Simulation summary

[r²SCAN] YPdCu4 (space group No. 216), interstitial He atom (remark: in a cell of 24 atoms): binding energy of one added He atom = -2.85 eV, volume that one added He atom takes up = 10.7 Å³
[r²SCAN] calcium metagermanate (space group No. 88): magnetic moment = 0.00 μB/atom
[HSE06 with spin-orbit coupling] cadmium silicon diarsenide (space group No. 33): calculated band gap = 1.50 eV [measured: CdSiAs2 (chalcopyrite, I-42d): band gap = 1.6 eV (298 K)]
[r²SCAN] Hf5Ge3 (space group No. 193): density = 12.15 g/cm³, energy above competing phases = 8 meV/atom, cohesive energy = 6.17 eV/atom, states at Fermi level = 0.37 per eV per atom
[r²SCAN with the RPA's correction] NaBeN (space group No. 64), neutral N vacancy: energy of a vacancy of N with the RPA's correction = 4.10 eV
[r²SCAN] Gd5Rh11 (space group No. 216): bulk modulus = 159 GPa
[r²SCAN+rVV10] ilmenite-type NiMnO3 (space group No. 148): calculated band gap = 1.77 eV [measured: NiMnO3 (rhombohedral, R-3): band gap = 2.2 eV (nanostructure, UV-visible absorption)]
[r²SCAN] Na8Ba3SrMg4(PO4)8 (space group No. 147): formation energy = -2.81 eV/atom
[r²SCAN] strontia (11-216) surface (space group No. 194): adsorption energy of whole CH4 in r2SCAN = -0.20 eV
[r²SCAN+rVV10] W3TeSe5 (space group Cmc21): energy of the cheapest swap of two unlike atoms = 8.06 eV
[a Pourbaix diagram (r²SCAN, with tabulated energies of ions and oxides)] ZrSn3O8 (space group No. 47), pH: 7: driving force to decompose in water at pH 7 and 1.23 V = 0.02 eV per atom, share of its atoms other than O and H that dissolve or leave as gas at pH 7 and 1.23 V = 0.00 %, volume of the solids with oxygen that it turns into at pH 7 and 1.23 V, over its own = 1.0
[r²SCAN+D4] LiB20N20 (space group P-1): shear modulus = 101 GPa, Young's modulus = 246 GPa
[r²SCAN] MnPd3Zn2 (space group No. 10): magnetic moment = 0.00 μB/atom
[r²SCAN] Rb5Ba3WSb3O16 (space group P1): density = 4.94 g/cm³, energy above competing phases = 25 meV/atom, cohesive energy = 4.69 eV/atom
[r²SCAN] (NH4)3LiSn4F12 (11-1) surface (space group No. 1): surface energy = 0.10 J/m2
[a learned potential, on a structure that the potential relaxed and DFT didn't] KBaAlSi3O9 (space group No. 2): volume by a learned potential, on a structure that it relaxed and DFT didn't = 16.96 Å³ per atom, formation energy by a learned potential, on a structure that it relaxed and DFT didn't = -3.187 eV per atom, energy above rivals by a learned potential, on a structure that it relaxed and DFT didn't = 72 meV per atom